First-principles data

DFT (r2SCAN) run on ordered PbHgS1.5Te0.5 (R3m, no. 160) finished: mean electron mass = 0.14 m_e
mTASK run on Pb4CdS4Se (R3m, no. 160), uniaxial [11-20] strain of +2.25% (remark: doubtful) finished: mean electron mass = 0.28 m_e
DFT-PBEsol run on Hf5C4P (Immm, no. 71) finished: elastic Debye temperature = 512.4 K
hybrid DFT (HSE06) run on ordered Ta0.125Nb0.875 (I4/mmm, no. 139) finished: density of states within about 0.2 eV of the Fermi level = 1.174 states/eV per atom, shear modulus (Hill average) = 27.66 GPa, Young's modulus (Hill average) = 79.05 GPa, elastic constant C11 = 215.1 GPa, elastic constant C12 = 196.1 GPa, elastic constant C13 = 145.2 GPa
DFT (r2SCAN) run on Ca2PtO4 (Cmmm), at 3 GPa finished: mean electron mass = 1.22 m_e
hybrid DFT (HSE06) run on GaAl4BP6 (P3m1) finished: mean electron mass = 0.24 m_e
hybrid DFT (HSE06) run on Mo2TaZrS8 (Pmm2, no. 25), biaxially strained by +2% in the (010) plane finished: computed band gap = 0.00 eV
rSCAN run on CsCl-type CoSi (remark: doubtful: the average over energy may be far from the value at the Fermi level itself, and can even change the other way) finished: density of states within about 0.2 eV of the Fermi level = 0.527 states/eV per atom
DFT (r2SCAN) run on NiPdScCd (F-43m, no. 216) finished: computed band gap = 0.00 eV
PBEsol+DMFT run on RuLaSbO6 (P312, no. 149) finished: largest lasting moment of a d shell in the paramagnet = 1.729 μB, largest instantaneous moment of a d shell = 2.075 μB
DFT (r2SCAN) run on HfIn2MgO6 (R-3, no. 148), uniaxial [1-100] strain of -1.5% finished: volume = 12.3 Å³/atom
DFT (LDA) run on Mo7Ti (Cmmm, no. 65), -3% (100) biaxial strain, out-of-plane dimension fixed finished: density of states within about 0.2 eV of the Fermi level = 0.675 states/eV per atom
DFT-PBEsol run on ZnMn3Ca4 (Pmm2, no. 25), external pressure of 3 GPa finished: net moment = 1.24 μB/atom
DFT (LDA) run on Sn2TiSc3N2 (P3m1, no. 156), biaxially strained by -1.6% in the (0001) plane finished: density of states within about 0.2 eV of the Fermi level = 0.386 states/eV per atom
SevenNet-l3i5 (machine-learned potential) run on AlCu2Eu (R-3m, no. 166) finished: elastic constant C44 = 21.64 GPa, Poisson's ratio (Hill average) = 0.301, longitudinal speed of sound in a polycrystal = 3.884 km/s, transverse speed of sound in a polycrystal = 2.073 km/s, elastic Debye temperature = 255.0 K
SevenNet-0 (machine-learned potential) run on PtSnHfSe6 (P3m1, no. 156) (remark: doubtful: it includes the strain energy of another functional's geometry) finished: energy of formation = -0.69 eV/atom
WC run on CrCl3 (Pm-3m, no. 221) (remark: not the ground state) finished: volume = 25.3 Å³/atom; vs experiment: CrCl3 (P3212): volume 22.60 Å³/atom (diffraction)
WC run on CuPt2Co (P4/mmm, no. 123) finished: computed band gap = 0.00 eV
evGW@r2SCAN run on MgSbTe2Cl (C2/m) finished: computed band gap = 2.32 eV
LDA (VWN) run on VTi2Si3 (Amm2, no. 38), biaxially strained by +0.5% in the (010) plane finished: computed band gap = 0.00 eV
DFT (r2SCAN) run on Ag5Cu3 (I4mm), -3% uniaxial strain along [100] finished: volume = 15.1 Å³/atom
RPA@r2SCAN run on BaNaP (F-43m, no. 216) finished: energy of formation = -0.92 eV/atom
rev-vdW-DF2 run on CuP2MoSe6 (C2/c) finished: energy of formation = -0.09 eV/atom
PBEsol+D3(BJ) run on CO2 (P42/mnm), at 1.5 GPa (remark: doubtful) finished: hole mass (harmonic mean over directions) = 2.447 m_e